formula & space group & system & observed & method & remark & calculated energy band gap [eV] \\
\hline
rhombohedral Y$_{4}$LaN$_{5}$(11$\bar{2}$0) & R$\bar{3}$m & 5.3 Å film & - & r2SCAN+rVV10 & - & 0.0 \\
AlNbO4 & Pnc2 & (010) surface, 4.6 Å film & - & r2SCAN & - & 4.4 \\
rhombohedral NbBiAg$_{2}$O$_{6}$ & R3 & - & - & r2SCAN & - & 0.0 \\
hexagonal W$_{2}$TaC$_{3}$(11$\bar{2}$0) & P$\bar{6}$m2 & 4.4 Å film & - & r2SCAN & - & 0.0 \\
double perovskite InAgCs$_{2}$F$_{6}$(110) & - & 9.6 Å film & - & PBE+D3 & - & 2.3 \\
cubic CoCs$_{3}$F$_{6}$ & Fm$\bar{3}$m & - & - & r2SCAN & not the ground state & 0.0 \\
vulcanite (CuTe) & Pmmn & sheet, 3 layers & - & revPBE+D3(BJ) & - & 0.0 \\
orthorhombic cesium triiodide (CsI$_{3}$) & Pnma & (001) facet, 15.1 Å film & bulk CsI3 (Pnma): band gap 1.79 eV (single crystal) & LDA & - & 1.9 \\